{"formula": "ordered In₀.₂₅Ga₀.₃₇₅Al₀.₃₇₅As", "sg": "No. 156", "case": "P3m1 order with 0% unlike pairs", "xc": "hybrid DFT (HSE06)", "computed band gap [eV]": 1.09}
{"formula": "GaScRbF₇", "sg": "No. 38", "xc": "hybrid DFT (HSE06)", "computed band gap [eV]": 7.29}
{"formula": "Pb₃Ge₅", "sg": "No. 160", "case": "on the lattice of Sn3Ge5", "xc": "DFT (PBEsol)", "computed band gap [eV]": 0.00}
{"formula": "Sn₂VTaSe₈", "sg": "No. 2", "xc": "optB88-vdW", "computed band gap [eV]": 0.00}
{"formula": "wurtzite gallium(III) phosphide", "sg": "No. 186", "case": "at 4 GPa", "xc": "DD-RSH-CAM", "computed band gap [eV]": 2.20, "experiment": "GaP (wurtzite, P63mc): band gap 2.13 eV (nanostructure, 4 K)"}
{"formula": "Al₆InAs₃Sb₄", "sg": "No. 160", "xc": "MGGAC", "computed band gap [eV]": 1.04}
{"formula": "SnIn₂ZnSb₄", "sg": "No. 42", "xc": "hybrid DFT (HSE06)", "computed band gap [eV]": 0.35}
{"formula": "tetragonal hafnium dioxide", "xc": "r2SCAN+rVV10", "computed band gap [eV]": 5.25, "experiment": "HfO2 (monoclinic, P21/c): band gap 6.0 eV (approximate)"}
{"formula": "C₈H₇BrO₂", "sg": "No. 2", "case": "at 6 GPa", "xc": "HSE06+D3(BJ)", "computed band gap [eV]": 2.96}
{"formula": "vacancy-ordered double perovskite cesium hafnium bromide", "sg": "No. 225", "xc": "hybrid DFT (HSE06)", "computed band gap [eV]": 4.35}
{"formula": "Cu₂CoMnTe₄", "sg": "No. 111", "xc": "hybrid DFT (HSE06)", "computed band gap [eV]": 0.00}
{"formula": "Ni₇Pt", "sg": "No. 187", "case": "+2.4% biaxial strain in the (0001) plane, other dimensions held", "xc": "hybrid DFT (HSE06)", "computed band gap [eV]": 0.00}
{"formula": "Mg₅CaAs₄", "sg": "No. 164", "case": "+2% biaxial strain in the (0001) plane, other dimensions held", "xc": "DFT-LDA", "computed band gap [eV]": 0.76}
{"formula": "Te₂SeSO₈", "sg": "No. 8", "case": "+0.5% uniaxial strain along [010]", "xc": "DFT (r2SCAN)", "computed band gap [eV]": 3.24}
{"formula": "Pt", "sg": "R-3m", "case": "-1% biaxial strain in the (0001) plane", "xc": "hybrid DFT (HSE06)", "computed band gap [eV]": 0.00, "experiment": "unstrained Pt (phase not stated): band gap 0 eV (a metal, no gap)"}
{"formula": "Mg2Au2Ga", "sg": "Immm", "case": "+3% biaxial strain in the (010) plane", "xc": "DFT (PBEsol)", "computed band gap [eV]": 0.00}